Compound	Symmetry	Method	Remark	Formation energy [eV per atom]	measured
ZrTiTa$_{2}$Si$_{2}$	Amm2	DFT-r2SCAN	-	-0.2	-
MnFePt3Ni3	P-4m2	PET-OMat-S (machine-learned potential)	-	-0.2	-
WMoS$_{3}$Te	P3m1	r²SCAN+rVV10	doubtful: it includes the strain energy of another functional's geometry	-0.8	-
ZrGeSiN₄	Cm	PET-OMat-S+D3(BJ) (machine-learned potential)	-	-0.8	-
MoCrO3S3	Pm	vdW-DF2	-	-1.3	-
BaSrZr$_{2}$O$_{6}$	Cmmm	SevenNet-l3i5+D3(BJ) (machine-learned potential)	-	-3.3	-
TaMoS$_{4}$	P$\bar{6}$m2	rev-vdW-DF2	-	-1.1	-
InBSbAs	Pmm2	WC	doubtful: it includes the strain energy of another functional's geometry	0.3	-
Mg2EuPd3In	Pmmn	PBE+U	-	-0.6	-
Ga$_{2}$PSb	P3m1	DFT-PBE	-	-0.2	-
hexagonal La2O3	P-3m1	MACE-MPA-0+D3(BJ) (machine-learned potential)	-	-3.7	formation enthalpy -1790 kJ/mol (298 K, thermochemical tables)
Nb4WSi	P4/mcc	DFT-PBEsol	-	-0.1	-